DFT results

With DFT (PBE), we obtain for trigonal CrNiTe2 (chromium nickel telluride) (space group No. 164) a unit-cell parameter a of 4.016 Å, a c-axis length of 5.743 Å, a density of 7.573 g/cm^3, a mean NN distance of 2.715 Å and a shortest interatomic distance d_min of 2.703 Å.
With DFT (r2SCAN), we obtain for a neutral vacant As site (Va_As) (site 2 of 2) in rhombohedral In7PAs6 (space group No. 146) (28-atom cell, chemical potentials of the pure elements) an E_form of 3.0 eV.
Calculations on Fe2CoNi (space group P4/mmm) with DFT (LDA) (remark: doubtful: the cell is unstable against strain in DFT) yield an elastic stiffness constant C11 of 231.9 GPa, an elastic stiffness constant C12 of 276.8 GPa, an elastic stiffness constant C13 of 214.0 GPa, an elastic stiffness constant C33 of 267.9 GPa and an elastic stiffness constant C44 of 130.5 GPa.
With SevenNet-l3i5 (machine-learned potential), we obtain for Ca2TiRuO6 (space group P4/mmm) an average volume per atom of 12 Å3/atom.
With DFT (PBE), we obtain for the (11-20) facet of hexagonal chromium monosilicide (space group No. 194) (8.3 Å thick layer) a WF of 4.8 eV. As measured, CrSi (P213) has a work function of 3.47 eV (298 K).
With DFT (PBEsol), we obtain for the (100) facet of low-temperature LaIr2Si2 (4.1 Å thick layer) a D(E) averaged from about 0.2 eV below to about 0.2 eV above EF of 0.712 states/eV per atom.
With DFT (PBE), we obtain for triclinic Pb4Sb (lead antimonide) (space group No. 2) a D(E) averaged from about 0.4 eV below to about 0.4 eV above EF of 0.567 states/eV per atom.
With DFT (PBEsol), we obtain for cubic Nb3As (niobium arsenide) (space group No. 223) a density of 8.944 g/cm^3, a mean NN distance of 2.616 Å, a unit-cell parameter a of 5.083 Å and an average distance from Nb to its 14 nearest neighbors of 2.954 Å.
Calculations on triclinic magnesium metasilicate (space group No. 2) with PBE0 yield a theoretical largest energy gap near the Fermi level of 7.053 eV and a theoretical highest occupied to lowest unoccupied eigenvalue gap of 7.053 eV. When MgSiO3 (enstatite, Pbca) is measured, the band gap is 8.8 eV (300 K, normal-incidence specular reflectance).
Calculations on trigonal Sn2W2S4TeSe3 (space group No. 156) with PET-OMAD-S (machine-learned potential) (remark: doubtful: it includes the strain energy of another functional's geometry) yield a formation enthalpy of -0.3 eV/atom.
With DFT (PBEsol), we obtain for the (110) facet of orthorhombic PdNiGeSi (space group No. 25) (7.0 Å thick layer) a WF of 4.8 eV.
With rSCAN, we obtain for the (0001) facet of 4H-germanium (space group No. 194) (13.4 Å slab, dangling bonds saturated with H) (remark: doubtful: it includes the strain energy of another functional's geometry) a surface energy referenced to the bulk and molecular H2 of 0.265 J/m^2.
With DFT (PBEsol), we obtain for a film, in (111) orientation, of calcium fluoride (~9 Å thick, outermost F replaced by Cl) an EA of 2.9 eV.
Calculations on orthorhombic Cs2PtCl3F3 (space group No. 42) with PBE0 yield a theoretical largest energy gap near the Fermi level of 4.357 eV and a theoretical highest occupied to lowest unoccupied eigenvalue gap of 4.357 eV.
With DFT (PBE), we obtain for B2 AlRh a D(E) averaged from about 0.4 eV below to about 0.4 eV above EF of 0.299 states/eV per atom.
Calculations on monoclinic CdMg2ZnTe4 (cadmium magnesium zinc telluride) (space group No. 6) with r2SCAN+D3(BJ) yield a static dielectric constant ε0 of 9.
Calculations on the (100) facet of orthorhombic WMoN2 (tungsten molybdenum nitride) (space group No. 44) (8.5 Å thick layer) with DFT (PBEsol) yield a mean NN distance of 2.106 Å, a distance between the top and bottom atomic planes of the slab of 6.984 Å and a shortest interatomic distance d_min of 2.058 Å.
With DFT (PBEsol), we obtain for wurtzite boron phosphide (space group No. 186) (remark: doubtful) a ⟨ε∞⟩ of 9.258 and a long-wavelength index of refraction (isotropic average) of 3.043. Measurements on BP (zinc-blende, F-43m) find an electronic permittivity of 8.2. Measurements on BP (zincblende, F-43m) find a refractive index of 3.1 (visible range).
With DFT (LDA), we obtain for HfSn2Se6 (space group C2/m) (remark: doubtful: it includes the strain energy of another functional's geometry) a formation enthalpy of -0.7 eV/atom.
With DFT (r2SCAN), we obtain for O on the N site (O_N) (site 3 of 4) in hexagonal TaW2N3 (tantalum tungsten nitride) (space group No. 187) (16.7% O-doped) a D(E) averaged from about 0.4 eV below to about 0.4 eV above EF of 0.355 states/eV per atom.
With DFT (PBE), we obtain for Sb on the Ge site (Sb_Ge) in hexagonal Ge3Si3N8 (space group No. 174) (sublattice concentration 1/6) a unit-cell parameter a of 7.998 Å, a c-axis length of 3.050 Å, a doped-site bond distance d_avg, averaged over the 4 nearest neighbours of 2.064 Å and a relative change in volume per atom of 3.320 %.
With PET-MAD-S 1.6 (machine-learned potential), we obtain for rhombohedral Ge4TeSe3 (space group No. 160) an incompressibility of 27 GPa. Experiment gives Ge4TeSe3 (alloy, P63mc) a bulk modulus of 20 GPa (synchrotron powder XRD in a diamond anvil cell).
Calculations on Ti on the Ta site (Ti_Ta) in monoclinic lutetium tantalate (space group No. 13) (sublattice concentration 1/4) with DFT (PBE) yield an energy of substitution of 2.4 eV.
Calculations on Si on the Ga site (Si_Ga) (next to 2 As and 2 Sb) in orthorhombic Ga3AsSb2 (space group No. 44) (sublattice concentration 1/15) with MS2 yield a theoretical largest energy gap near the Fermi level of 0.256 eV and a theoretical highest occupied to lowest unoccupied eigenvalue gap of 0.000 eV.
With hybrid DFT (HSE06), we obtain for chalcopyrite silver aluminium selenide a theoretical bandgap of 2.2 eV. Experiment gives AgAlSe2 (I-42d) a band gap of 2.7 eV (powder, diffuse reflectance).
Calculations on the (10-10) facet of delta′-niobium mononitride (12.8 Å thick layer) with DFT (r2SCAN) yield a mean NN distance of 2.178 Å, a distance between the top and bottom atomic planes of the slab of 11.64 Å and a shortest interatomic distance d_min of 2.137 Å.
Calculations on Si on the Al site (Si_Al) (site 1 of 3) in trigonal InAl3N4 (indium aluminum nitride) (space group No. 156) (sublattice concentration 1/12) with DFT (r2SCAN) yield an energy of substitution of 1.9 eV.
Calculations on the (010) facet of monoclinic GeSi2N4 (space group No. 11) (7.4 Å thick layer) with DFT (PBEsol) yield a theoretical bandgap of 1.0 eV.
With DFT (PBE), we obtain for orthorhombic RuNiSi2 (ruthenium nickel silicide) (space group No. 31) (remark: without LO-TO splitting) a highest optical phonon frequency at Γ of 495 cm-1.
With DFT (PBE), we obtain for a neutral vacant Si site (Va_Si) (4-fold site) in trigonal Si2CGe (space group No. 156) (calculated in a cell of 36 atoms) a largest atomic shift in the host crystal of 0.448 Å.
Calculations on InAl4As3Sb2 (space group Cm) with PET-OMAD-S (machine-learned potential) yield an average volume per atom of 26 Å3/atom.
Calculations on the (010) facet of orthorhombic Nb3V2N5 (niobium vanadium nitride) (space group No. 38) (14.3 Å thick layer) with DFT (PBE) yield a WF of 3.9 eV.